Simulation summary

orthorhombic Y3In5 (space group Cmcm, #63) was studied in PBEsol, at 300 K with vibrations, where its finite-temperature volume V at 300 K (DFT-PBEsol, vibrations included) equals 25.21 A^3/atom.
Within PBEsol, at 300 K with vibrations, cubic CaHg3 (space group Pm-3m, #221) is found to have a finite-temperature volume V at 300 K (DFT-PBEsol, vibrations included) of 24.61 A^3/atom.
Within PBEsol, at 300 K with vibrations, monoclinic BaB2C5 (space group C2, #5) is found to have a finite-temperature volume V at 300 K (DFT-PBEsol, vibrations included) of 13.26 A^3/atom.
hexagonal Ho2SbTe (space group P-6m2, #187) was studied in PBEsol, at 300 K with vibrations, where its finite-temperature volume V at 300 K (DFT-PBEsol, vibrations included) equals 28.88 A^3/atom.
zinc-blende cadmium(II) selenide (space group F-43m, #216) was studied in PBEsol, at 300 K with vibrations, where its finite-temperature volume V at 300 K (DFT-PBEsol, vibrations included) equals 28.26 A^3/atom. As measured, CdSe (P63mc) has a volume of 28.05 Å³/atom (diffraction).
Within PBEsol, at 300 K with vibrations, tetragonal trimolybdenum phosphide (space group I-42m, #121) is found to have a finite-temperature volume V at 300 K (DFT-PBEsol, vibrations included) of 14.32 A^3/atom. In experiments on it, the volume is 14.46 Å³/atom (173 K, diffraction).
Within PBEsol, at 300 K with vibrations, monoclinic TaSbAs (space group C2/m, #12) is found to have a finite-temperature volume V at 300 K (DFT-PBEsol, vibrations included) of 20.26 A^3/atom.
rhombohedral Sr3TbHg3Tl (space group R-3m, #166) was studied in PBEsol, at 300 K with vibrations, where its finite-temperature volume V at 300 K (DFT-PBEsol, vibrations included) equals 29.44 A^3/atom.
rhombohedral NaSbTe2 (space group R-3m, #166) was studied in PBEsol, at 300 K with vibrations, where its finite-temperature volume V at 300 K (DFT-PBEsol, vibrations included) equals 31.54 A^3/atom.
Within PBEsol, at 300 K with vibrations, orthorhombic Th2Pd3Ge4 (space group Cmcm, #63) is found to have a finite-temperature volume V at 300 K (DFT-PBEsol, vibrations included) of 19.28 A^3/atom.
LaMo2Si2B (space group P4/mmm) was studied in PBEsol, at 300 K with vibrations, where its finite-temperature volume V at 300 K (DFT-PBEsol, vibrations included) equals 16.72 A^3/atom.
Within PBEsol, at 300 K with vibrations, orthorhombic ScAlSi (space group Cmcm, #63) is found to have a finite-temperature volume V at 300 K (DFT-PBEsol, vibrations included) of 17.12 A^3/atom.
Within PBEsol, at 300 K with vibrations, tetragonal LSAO (space group I4mm, #107) is found to have a finite-temperature volume V at 300 K (DFT-PBEsol, vibrations included) of 12.66 A^3/atom.
DyCu4In (space group F-43m) was studied in PBEsol, at 300 K with vibrations, where its finite-temperature volume V at 300 K (DFT-PBEsol, vibrations included) equals 15.23 A^3/atom.
Within PBEsol, at 300 K with vibrations, YSi (space group Pnma) is found to have a finite-temperature volume V at 300 K (DFT-PBEsol, vibrations included) of 23.96 A^3/atom.
Within PBEsol, at 300 K with vibrations, rock-salt thulium monoantimonide is found to have a finite-temperature volume V at 300 K (DFT-PBEsol, vibrations included) of 27.71 A^3/atom. Experimentally, it has a volume of 28.14 Å³/atom (diffraction).